Calculated properties

Al4 As5 Ga4 P3 (Pm, No. 6), Cd replacing Ga (site 4 of 4), on 1 of 8 sublattice sites
functional: WC
remark: doubtful: it includes the strain energy of another functional's geometry
substitution energy: 1.20 eV

monoclinic ZrO2 (P21/c, No. 14), (001)-oriented surface, film 7.8 angstroms in thickness
functional: DFT (PBE)
ionization energy: 7.09 eV

Hf1 S4 Sn1 (Imma, No. 74), (110)-oriented surface, film 10.2 angstroms in thickness
functional: DFT (PBE)
electron affinity: 5.20 eV

S2 W1 (P63/mmc, No. 194), 2D sheet, 1 ML
functional: hybrid DFT (HSE06)
theoretical band gap: 2.43 eV
experiment: S2 W1 (2H monolayer, P63/mmc): optical gap 2.02 eV (monolayer, film, 80 K, photoluminescence)

cubic Co3O4, neutral Co vacancy (6-fold site), 28-atom supercell
functional: DFT (PBEsol)
remark: not the ground state
mean outward shift of the defect site's first shell of neighbours: 0.160 Å
largest shift of a host atom: 0.203 Å

Cl1 Cs1 I5 Rb1 Sn1 (Imm2, No. 44)
functional: AM05
mean electron effective mass: 0.29 m_e

S2 Se2 Sn1 Zr1 (Pm, No. 6), 2D sheet, 2 monolayers
functional: DFT-LDA
cleavage energy: 0.21 J/m2

Hf1 Nb1 S4 (P2/m, No. 10), 2D sheet, 2 monolayers
functional: PBE+D3(BJ)
cleavage energy: 0.53 J/m2

alpha-TiO (C2/m), (010) surface, 4.1 Å film
functional: DFT-LDA
surface energy: 1.46 J/m2

In1 Pb1, slab cut parallel to the (010) plane, roughly 10 Å in thickness, a {110} face of the cubic parent, outermost indium substituted with magnesium
functional: DFT (PBEsol)
mean distance to the nearest neighbour: 3.124 Å
height between the outermost atoms: 8.420 Å
distance from a replaced site to the nearest atom of the rest of the film: 3.046 Å

zinc-blende InP, (110)-oriented surface, film 22.9 angstroms in thickness
functional: DFT (PBEsol)
electron affinity: 4.29 eV
experiment: electron affinity 4.4 eV ((110) face, derived from the photoelectric threshold)

α-SnS, (110)-oriented surface, film 3.8 angstroms in thickness
functional: PBE0@PBE
theoretical band gap: 2.26 eV
experiment: bulk SnS (Pnma): band gap 1.07 eV

Al1 Ga2 Lu1 O6 (Cm, No. 8)
functional: DFT (PBE)
remark: doubtful: it includes the strain energy of another functional's geometry
energy of mixing from AlGa3O6 and Lu3AlO6 in the Cm structure: 50.21 meV/atom

Hf1 N2 Zr1 (P4/mmm, No. 123)
functional: DFT (PBE)
lattice constant a: 3.229 Å
lattice constant c: 4.572 Å
density: 10.37 g/cm³
mean distance to the nearest neighbour: 2.283 Å
shortest distance between two atoms: 2.283 Å

Mo1 N1 (P3m1, No. 156), neutral O interstitial, 36-atom supercell
functional: DFT-LDA
density of states within about 0.4 eV of the Fermi level: 0.513 states/eV per atom

rhombohedral Sb, neutral B interstitial, 32-atom supercell
functional: DFT (PBE)
density of states within about 0.4 eV of the Fermi level: 0.334 states/eV per atom

Pb2SSe (R-3m), (11-20) surface, 8.5 Å film
functional: DFT (PBE)
ionization energy: 4.45 eV

Ti2Te2P (R-3m), sheet, 1 layer
functional: PET-OMAD-S (machine-learned potential)
remark: doubtful: it includes the strain energy of another functional's geometry
formation energy: -0.95 eV/atom

Ag3 P1 S4 (Pmn21, No. 31), (100)-oriented surface, film 3.8 angstroms in thickness
functional: DFT (PBEsol)
surface energy: 0.44 J/m2

B6 Ce1 (Pm-3m, No. 221)
functional: DFT-LDA
largest spin moment on one atom: 0.475 μB
experiment: ordered moment 0.7 μB (CaB6 type, for Ce, 1.3 K)

Co2 Cr1 (I4/mmm, No. 139), (101)-oriented surface, film 9.5 angstroms in thickness
functional: PET-OMat-S (machine-learned potential)
surface energy: 2.82 J/m2

O4 Ta1 V1 (Cmmm, No. 65)
functional: DFT (PBEsol)
net magnetic moment: 0.33 μB/atom

Ba2 Ca1 Nb4 O12 Sr1 (I4/mmm, No. 139)
functional: MACE-MPA-0 (machine-learned potential)
highest zone-centre vibration of the computed cell: 646.4 cm⁻¹
energy of mixing from BaSrNb2O6 and BaCaNb2O6 in the P4/mmm structure: 0.640 meV/atom

C2 Nb1 Ti1 (R-3m, No. 166), (11-20)-oriented surface, film 4.6 angstroms in thickness
functional: DFT (PBEsol)
mean distance to the nearest neighbour: 2.130 Å
distance between the film's outermost nuclei: 3.098 Å
shortest distance between two atoms: 2.068 Å

Mn3 O8 Zn2 (P63mc, No. 186), Cu replacing Zn (6-fold site), on 1 of 4 sublattice sites
functional: PBE+U
remark: doubtful
net spin moment of the cell: 17 μB
largest spin moment on one atom: 3.175 μB

Ti2 Zr1 (P-6m2, No. 187), (11-20)-oriented surface, film 4.7 angstroms in thickness
functional: DFT-LDA
remark: doubtful: it includes the strain energy of another functional's geometry
surface energy: 1.89 J/m2

MgZnAl4O8 (F-43m)
functional: DFT (PBE)
lattice constant a: 8.172 Å

Pt2Ga3 (P-3m1), (0001) surface, 20.9 Å film
functional: DFT (PBEsol)
mean distance to the nearest neighbour: 2.549 Å
distance between the film's outermost nuclei: 19.30 Å
shortest distance between two atoms: 2.494 Å

Zr3CN2 (P-3m1), (10-10) surface, 11.3 Å film
functional: DFT (PBEsol)
work function: 3.56 eV

Au1 In1 Se1 Te1 (R3m, No. 160), Pb replacing In, on 1 of 7 sublattice sites
functional: PBEsol+D3(BJ)
remark: doubtful: it includes the strain energy of another functional's geometry
substitution energy: 0.02 eV

SnGeSb2 (I-42d), (110) surface, 11.5 Å film
functional: PET-OMat-S (machine-learned potential)
surface energy: 0.25 J/m2

Ga3 In1 N4 (P63mc, No. 186), Zn replacing Ga, on 1 of 12 sublattice sites
functional: DFT (r2SCAN)
lattice constant a: 6.552 Å
lattice constant c: 5.337 Å
mean distance from the doped site to its 4 nearest neighbours: 2.016 Å
change in volume per atom: 0.283 %